{"compound": "GaLaSrO4", "space_group": "I4mm, #107", "system": "-1% biaxial strain in the (100) plane", "method": "DFT-PBE", "theoretical bandgap energy [eV]": 3.4}
{"compound": "TlKI2", "space_group": "P-3m1, #164", "method": "PET-MAD-S 1.6 (machine-learned potential)", "minimum optical phonon frequency ω_min at the Γ point (imaginary modes negative) [cm-1]": 37.71}
{"compound": "lithium niobate-type ZnGeO3", "system": "+2% biaxial strain in the (10-10) plane, other dimensions held", "method": "DFT-PBE", "effective mass of electrons [m_0]": 0.18}
{"compound": "Al2LuLaO6", "space_group": "R32, #155", "method": "HSE06@PBE", "theoretical E_g^dir [eV]": 7.391}
{"compound": "AuAg9In2", "space_group": "Cmmm", "method": "DFT-PBE", "density of states within about 0.4 eV of the Fermi energy [states/eV per atom]": 0.297}
{"compound": "wurtzite ZnS", "space_group": "P6_3mc, #186", "system": "+3% uniaxial strain along [1-100]", "method": "DFT-PBEsol", "harmonic average of the effective mass of holes over crystal directions [m_0]": 0.442, "E(ε) − E(0) [meV atom⁻¹]": 4.949, "axial stress under uniaxial loading (tensile positive) [GPa]": 2.826, "measured": "unstrained ZnS (P63mc): hole mass = 0.49 m_e (in the basal plane, top)"}
{"compound": "Ta4WCN4", "space_group": "P3m1", "method": "PET-OMat-S (machine-learned potential)", "c44 [GPa]": 166.9, "ν_H": 0.254, "polycrystalline longitudinal elastic wave velocity v_l [km s⁻¹]": 6.331, "transverse acoustic velocity v_T in polycrystalline form [km s⁻¹]": 3.634, "Debye temperature from elastic constants [K]": 541.2}
{"compound": "VErBa2O6", "space_group": "Fm-3m, #225", "method": "PBE+U", "E_form [eV atom⁻¹]": -3.2}
{"compound": "GeBi2Te4", "system": "nanosheet, -1% uniaxial strain along a shortest lattice vector", "method": "PW91", "ionization potential [eV]": 5.1}
{"compound": "In4GeO8", "space_group": "C2/m", "method": "HSE06@PBE", "theoretical bandgap energy [eV]": 2.6}
{"compound": "CsSbP2O8", "space_group": "P-3, #147", "system": "-0.8% uniaxial strain along [0001]", "method": "HSE06@PBE", "theoretical E_g^dir [eV]": 5.182}
{"compound": "PbSnBa2O6", "space_group": "P4/mmm, #123", "system": "-3% biaxial strain in the (100) plane", "method": "DFT-PBEsol", "remark": "doubtful", "density of states within about 0.2 eV of the Fermi energy [states/eV per atom]": 0.017}